compound  symmetry  system  theory  volume [Å³ per atom]  experiment
TaNbN2  P-6m2  +1.2% uniaxial strain along [1-100]  PBE  11.0  -
Mo3NbO8  P2/m  -  PET-OMat-S (machine-learned potential)  12.3  -
MoSiC₂  P3m1  -0.75% biaxial strain in the (0001) plane  PET-OMat-S (machine-learned potential)  11.5  -
BaSrTi₂O₆  Fm3̄m  at 5 GPa  rigid-ion Morse (force field)  12.1  -
GeSi₂N₄  P2₁/m  +1.6% uniaxial strain along [001]  PET-OMAD-S (machine-learned potential)  11.2  -
Ag2Cu2PI  P4mm  -  LDA  19.2  -
rutile HfO2  P42/mnm  +1.2% uniaxial strain along [100]  PBEsol  12.4  unstrained HfO2 (P21/c): volume = 11.53 Å³/atom (diffraction)
Nb₂AsP  Imm2  +1.5% uniaxial strain along [001]  PET-OMat-S (machine-learned potential)  17.1  -
ZrVMn  Imma  -  MACE-MPA-0 (machine-learned potential)  15.4  -
Hf₂Ni₃Si₄  Cmce  +2% biaxial strain in the (001) plane  PET-MAD-S 1.6 (machine-learned potential)  13.6  -
In₃Al₂P₂As₃  R3m  -  LDA  24.6  -
Li₂Nb₃S₆Te  Amm2  -  LDA  18.9  -
hcp Co  -  at 10 GPa  PBEsol  10.0  Co (P63/mmc) at ambient pressure: volume = 11.08 Å³/atom (diffraction)
alpha-cristobalite SiO2  P41212  -  PBEsol  15.0  volume = 14.36 Å³/atom (301 K, diffraction)
NaCl-type SrO  -  -  PBE  17.5  volume = 17.18 Å³/atom (diffraction)
Ta₂O₅  I4/mmm  -  PET-OMAD-S (machine-learned potential)  18.8  Ta2O5 (Pmmm): volume = 12.73 Å³/atom (diffraction)